gallium(III) antimonide was studied in M06-SX, where its computed VBM–CBM gap equals 1.05 eV. Experiment gives it a band gap of 0.72 eV (zinc blende, 300 K, optical absorption). Within GW (G0W0@HSE06), ordered Mg0.25Hg0.5Zn0.25Te [#156] is found to have a computed VBM–CBM gap of 1.03 eV. AsOF [Pna21] (+1% uniaxial strain along [001]) was studied in r2SCAN50, where its computed VBM–CBM gap equals 8.35 eV. Within HSE, SnPb5SiO8 [#44] is found to have a computed VBM–CBM gap of 2.67 eV. Within TASK, Na2PbSnCl6 [R3] is found to have a computed VBM–CBM gap of 4.72 eV. GaSbSe4 [#112] was studied in TPSSh, where its computed VBM–CBM gap equals 2.25 eV. KNaOsO4 [#82] was studied in HSE, where its computed VBM–CBM gap equals 2.51 eV. ordered Sc0.25In0.25Al0.5N [#115] (under an applied pressure of 5 GPa) was studied in HSE, where its computed VBM–CBM gap equals 3.22 eV. TaVIr10 [#12] was studied in DFT-LDA, where its computed VBM–CBM gap equals 0.00 eV. Na2CaGeCl6 [#146] (under an applied pressure of 1 GPa) was studied in GGA-PBEsol, where its computed VBM–CBM gap equals 3.94 eV. NaInGeO4 [I-4] was studied in r²SCAN, where its computed VBM–CBM gap equals 3.02 eV. ScAlCO [P63mc] (-0.8% uniaxial strain along [1-100]) was studied in mTASK, where its computed VBM–CBM gap equals 2.08 eV. Within DFT-LDA, HfTeSe [C2/m] is found to have a computed VBM–CBM gap of 0.00 eV. V4N2PAs [#187] was studied in HSE, where its computed VBM–CBM gap equals 0.00 eV. BaSnS3 [C2/m] was studied in GGA-PBEsol, where its computed VBM–CBM gap equals 0.57 eV. RhCu5 [#65] (sheared by +5.4% between the [100] and [001] axes) was studied in HSE, where its computed VBM–CBM gap equals 0.00 eV. Na6H4IBr [#12] was studied in r²SCAN, where its computed VBM–CBM gap equals 3.32 eV. Within WC, CuSc2O [#160] (+3% biaxial (0001) strain at constant perpendicular cell length) is found to have a computed VBM–CBM gap of 0.00 eV. Within HSE, ordered Ge0.5Si2.5C [#25] (under uniaxial strain of +3.6% in the [100] direction, other dimensions fixed) (remark: doubtful) is found to have a computed VBM–CBM gap of 0.21 eV. RhAsSe [P213] (-1.5% biaxial strain in the (111) plane) was studied in HSE, where its computed VBM–CBM gap equals 1.47 eV. WTi2VC4 [#25] (fixed WMo2VC4 cell) was studied in HSE, where its computed VBM–CBM gap equals 0.00 eV. Within DD-PBE0, ferroelectric lithium metatantalate (uniaxial [0001] strain of -3%) is found to have a computed VBM–CBM gap of 5.84 eV. Experimentally, unstrained LiTaO3 (R3c) has a band gap of 4.7 eV. Within DD-RSH-CAM+SOC, Mg2SrWO6 [#12] is found to have a computed VBM–CBM gap of 6.01 eV. Within GW (G0W0@r2SCAN), Cd3HgMn2Te6 [P3m1] (remark: not the ground state) is found to have a computed VBM–CBM gap of 1.06 eV.